{"formula": "orthorhombic ZnK₂O₂", "sg": "Ibam", "xc": "HSE06", "theoretical min. direct gap [eV]": 3.71}
{"formula": "pucherite (bismuth vanadate)", "xc": "HSE06", "theoretical min. direct gap [eV]": 3.73}
{"formula": "orthorhombic PtCs₂Sb₂", "sg": "Cmcm", "xc": "HSE06", "theoretical min. direct gap [eV]": 1.44, "theoretical band gap with SOC [eV]": 1.20}
{"formula": "PrAgOSe", "sg": "P4/nmm", "xc": "HSE06", "remark": "4f levels left out", "theoretical min. direct gap [eV]": 2.06, "theoretical band gap with SOC [eV]": 1.96}
{"formula": "orthorhombic SnAg₂BaS₄", "sg": "I222", "xc": "HSE06", "theoretical min. direct gap [eV]": 1.94, "theoretical band gap with SOC [eV]": 1.40, "experiment": "band gap 1.77 eV (powder, UV-Vis-NIR diffuse reflectance)"}
{"formula": "rooseveltite (bismuth arsenate)", "xc": "HSE06", "theoretical min. direct gap [eV]": 4.93, "theoretical band gap with SOC [eV]": 4.30}
{"formula": "tetragonal BeCdO₂", "sg": "I4̄2d", "xc": "r2SCAN+rVV10", "theoretical min. direct gap [eV]": 2.00}
{"formula": "monoclinic CsI₄", "sg": "P2₁/c", "xc": "r2SCAN+rVV10", "theoretical min. direct gap [eV]": 1.92}